DFT results

Calculations on Co2NiAl in C2/m with DFT-PBEsol yield a magnetic moment per atom of 0.7 Bohr magnetons per atom.
With DFT-PBEsol, we obtain for MnFeNi2 in C2/m (+2% uniaxial strain along [100]) (remark: not the ground state) a magnetic moment per atom of 1.4 Bohr magnetons per atom.
With revPBE, we obtain for CaFe2S4 in I41/amd (pressure: 3 GPa) a magnetic moment per atom of 0.0 Bohr magnetons per atom.
With hybrid DFT (HSE06), we obtain for Ba2SbVO6 in Pm (remark: doubtful: the k-mesh, or the interpolation on it, may be too coarse) a magnetic moment per atom of 0.1 Bohr magnetons per atom.
Calculations on Mo2F5 in C2/c with DFT-PBE (remark: not the ground state; doubtful: the run may have ended in a false, metastable or unconverged electronic or spin state) yield a magnetic moment per atom of 0.1 Bohr magnetons per atom.
With DFT (r2SCAN), we obtain for Sr2InCrO5 in Ima2 a magnetic moment per atom of 0.0 Bohr magnetons per atom.
Calculations on thallium manganese fluoride in Pm-3m (uniaxial strain ε = +0.75% along [001]) with DFT-PBE yield a magnetic moment per atom of 0.0 Bohr magnetons per atom.
Calculations on AsNiO3 in R-3c with DFT-PBE (remark: not the ground state) yield a magnetic moment per atom of 0.2 Bohr magnetons per atom.
Calculations on Sr2AuCrO4 in P4/mmm with DFT-PBE (remark: not the ground state) yield a magnetic moment per atom of 0.5 Bohr magnetons per atom.
Calculations on Co2Zn3O5 in P-1 with PBE+U yield a magnetic moment per atom of 0.0 Bohr magnetons per atom.
With RPBE, we obtain for CuCrO2 in C2/m (at 5 GPa) a magnetic moment per atom of 0.0 Bohr magnetons per atom.
Calculations on Na4CuPdF8 in P-1 with DFT (r2SCAN) yield a magnetic moment per atom of 0.1 Bohr magnetons per atom.
Calculations on hexagonal iron germanide (FM) with DFT (r2SCAN) yield a magnetic moment per atom of 1.0 Bohr magnetons per atom. Experimentally, FeGe (cubic B20, P213) has a saturation moment per atom of 0.5 μB.
With DFT-PBEsol, we obtain for Dy2IrNi in Fm-3m a magnetic moment per atom of 2.4 Bohr magnetons per atom.
Calculations on VSeO4 in P21/c (FM) with DFT (r2SCAN) yield a magnetic moment per atom of 0.2 Bohr magnetons per atom.
Calculations on CsCl-type MgEr with PBEsol+U yield a magnetic moment per atom of 1.6 Bohr magnetons per atom.